Simulation summary

At the DFT-PBEsol level, ZnN2 (I4/mmm) shows a density of 3.097 g/cm³, a mean distance to the nearest neighbour of 1.381 Å, a lattice constant a of 4.635 Å, a lattice constant c of 4.662 Å and a mean distance from the Zn site to its 10 nearest neighbours of 2.932 Å.

At the DFT-PBE level, SnGe3O8 (C2/m) (ε_biax = -0.5% in the (001) plane) shows a volume of 10.4 Å³/atom.

According to HSEsol, a freestanding sheet of WSSe (remark: doubtful: the step to a band edge, which was taken from another method's bands, may not hold here) has a calculated band gap of 0.00 eV.

According to DFT-PBEsol, EuSnN2 (P3m1) (+1.6% biaxial strain in the (0001) plane, other dimensions held) (remark: doubtful: the average over energy may be far from the value at the Fermi level itself, and can even change the other way) has a density of states within about 0.2 eV of the Fermi level of 1.097 states/eV per atom.

At the PW91 level, Nb3W3C5 (Cm) (+0.8% uniaxial strain along [100]) shows a density of states within about 0.4 eV of the Fermi level of 0.418 states/eV per atom.

According to DFT (LDA), ZnSiN2 (P3m1) (remark: without LO-TO splitting) has a highest zone-center phonon frequency of 1018 cm-1.

According to HSE06@PBE, Sr2H2ClBr (P4mm) (-0.8% uniaxial strain along [100]) has a calculated smallest direct gap of 5.062 eV.

At the SevenNet-0 (machine-learned potential) level, Ni4GeSi (Pmn21) shows a volume of 11.4 Å³/atom.

According to GLLB-SC, elpasolite Cs2AgBiCl6 (ε_biax = -1.2% in the (111) plane) (remark: doubtful) has a mean electron effective mass of 0.38 m_e.

According to DFT-r2SCAN, NiIn2O4 (I4/mmm) (remark: doubtful: two programs disagree under PBEsol) has a lattice constant c of 11.35 Å and a mean distance from the In site to its first shell of neighbours of 2.040 Å.

According to DFT-r2SCAN, marcasite-type OsP2 has a mean electron effective mass of 0.80 m_e.

At the DFT-PBEsol level, TiCr3Al2C2 (P3m1) shows a density of states within about 0.2 eV of the Fermi level of 0.591 states/eV per atom.

Experimentally, MoSSe (P3m1) has a highest zone-centre phonon of 442 cm⁻¹ (film, 1 layer, 10 K, Raman). According to GFN1-xTB (tight binding), MoSSe (P-3m1) (remark: doubtful: it relaxed to a cell whose proportions differ from the given one's by over 8%; without LO-TO splitting) has a highest zone-center phonon frequency of 370 cm-1.

At the CHGNet 0.3.0 (machine-learned potential) level, beta-Sn (ε_biax = -3% in the (001) plane) shows an energy relative to the unstrained cell of 3.389 meV/atom and a mean in-plane stress, positive in tension of -0.496 GPa.

At the PET-OMAD-S (machine-learned potential) level, PbCdSe2 (Cm) shows a bulk modulus of 57 GPa.

According to DFT-PBEsol, Hf2Au3Ga3 (Amm2) has a density of states within about 0.2 eV of the Fermi level of 0.508 states/eV per atom.

According to DFT-PBE, Mn6Cd2CN (P4/mmm) has a formation energy of -0.02 eV/atom.

At the HSE06@PBE level, YAlO3 (Imma) shows a calculated smallest direct gap of 6.237 eV.

At the SevenNet-0 (machine-learned potential) level, Ga5AlAs6 (Cm) shows a bulk modulus of 60 GPa.

According to WC, perovskite LaNiO3 (R-3c) has a density of states within about 0.2 eV of the Fermi level of 0.377 states/eV per atom, a spin polarisation near the Fermi level of -34.23 % and a largest spin moment on one atom of 0.348 μB.

According to DFT-PBEsol, Ni2In2SnSb (P-4m2) has a density of states within about 0.2 eV of the Fermi level of 0.440 states/eV per atom.

At the DFT (LDA) level, TiSi2O6 (C222) shows a volume of 15.5 Å³/atom.

According to DFT-PBEsol, Y2Ge2O7 (C2/m) (fixed Y2Si2O7 cell) has a shear modulus (Hill average) of 25.23 GPa, a Young's modulus (Hill average) of 71.38 GPa, a Poisson's ratio (Hill average) of 0.415, a longitudinal speed of sound in a polycrystal of 5.845 km/s and a transverse speed of sound in a polycrystal of 2.230 km/s.

At the DFT-HSE06 level, HfZrTi2O8 (P422) (under uniaxial strain of -4.5% in the [110] direction) shows a calculated smallest direct gap of 4.503 eV.

At the DFT-PBE level, HfZr3O8 (I-42m) (under 12 GPa) shows a mean electron effective mass of 0.76 m_e.

At the DFT-PBEsol level, Cd3ZnS2Se2 (Pm) (-2.4% biaxial strain in the (001) plane) shows a longest distance from S to its first shell of neighbours of 2.522 Å and a strain normal to the (001) plane of 2.100 %.

At the PBE0@PBE level, Lu2Ge2O5 (P-3m1) (under 4 GPa) shows a calculated band gap of 2.10 eV.

According to DFT-PBEsol, RbLiTa2O6 (Fm-3m) (under 2.5 GPa) has a lowest optical phonon at the zone centre (negative if imaginary) of -203.2 cm⁻¹.

According to DFT-PBEsol, Zn2GeSiN4 (Pc) has a volume of 10.8 Å³/atom.

According to revPBE, Mn3Pt (P63/mmc) (under uniaxial strain of +3% in the [1-100] direction) (remark: doubtful: it includes the strain energy of another functional's geometry) has an energy relative to the unstrained cell of -7.808 meV/atom.

At the rev-vdW-DF2 level, CdSnO2 (P4mm) (at 1.5 GPa) shows a volume of 16.5 Å³/atom.

According to DFT-PBEsol, SiO2 (P213) (under uniaxial strain of +2.4% in the [110] direction) has an energy relative to the unstrained cell of 0.921 meV/atom and a uniaxial stress, positive in tension of 1.334 GPa.